Calculations on V2Si2O7 (space group Fd-3m) with DFT (r2SCAN) yield a volume of 8.6 Å3/atom.
Calculations on MgCdZn2Se4 (space group I-42m) with DFT (r2SCAN) yield a volume of 25.0 Å3/atom.
Calculations on Mg2BN2Br (space group C2/c) with hybrid DFT (HSE06) yield a volume of 15.4 Å3/atom.
Calculations on Tb3Sb5O12 (space group I-43m) with DFT (r2SCAN) yield a volume of 15.8 Å3/atom.
With DFT (r2SCAN), we obtain for Y3Pt (space group Pnma) a volume of 28.0 Å3/atom.
Calculations on ordered Sr0.5Ca0.5Cd2 (space group P6/mmm) with DFT (r2SCAN) yield a volume of 27.9 Å3/atom.
Calculations on GaSb3Te6 (space group R3m) with HSE06+D3 yield a volume of 29.0 Å3/atom.
Calculations on Dy2NiRuO6 double perovskite with DFT (r2SCAN) yield a volume of 11.2 Å3/atom.
Calculations on NiWO4 (space group P2/c) with hybrid DFT (HSE06) yield a volume of 10.7 Å3/atom. In experiments on it, the volume is 10.65 Å³/atom (diffraction).
With DFT (r2SCAN), we obtain for Nb4W5 (space group I4/mmm) a volume of 16.7 Å3/atom.
Calculations on Ca3Ga3Al (space group C2/m) with DFT (r2SCAN) yield a volume of 24.2 Å3/atom.
Calculations on Ti4BeN2 (space group Cmcm) with DFT (r2SCAN) yield a volume of 11.6 Å3/atom.